compound  symmetry  system  theory  remark  calculated band-gap energy [eV]  experiment
baria  P63mc  -  HSE06  -  3.56  BaO (Fm-3m): band gap = 4.2 eV (single crystal)
C8H4As2  P21/c  -  HSE06+D3  -  2.31  -
B2 TiNi  -  at p = 8 GPa  PBEsol  -  0.00  TiNi (austenite, Pm-3m) at ambient pressure: band gap = 0 eV (metallic, no gap)
SrPtGe  P213  -  r²SCAN  -  0.00  -
Mo2ReSe4Te2  P3m1  -  HSEsol  -  0.00  -
silver aluminium diselenide  P3m1  -  r²SCAN  -  1.46  AgAlSe2 (I-42d): band gap = 2.7 eV (powder, diffuse reflectance)
CaMnF6  C2/m  -  r2SCAN+SOC  -  3.33  -
MnCrV2  P4/mmm  -  HISS  -  0.00  -
PdGeS4  P2/m  -  rev-vdW-DF2  doubtful: the gap is so narrow that the bands may be crossed or inverted  0.05  -
Mg3Ni2PdGa3  P-6  +2% uniaxial strain along [11-20], other dimensions held  r²SCAN  -  0.00  -
ZnN2O6  Pa-3  -  HSE06@PBE  -  5.53  -
Zr2HfS5Te  P1  56% unlike-species pairs, P1 ordering  rev-vdW-DF2  -  0.52  -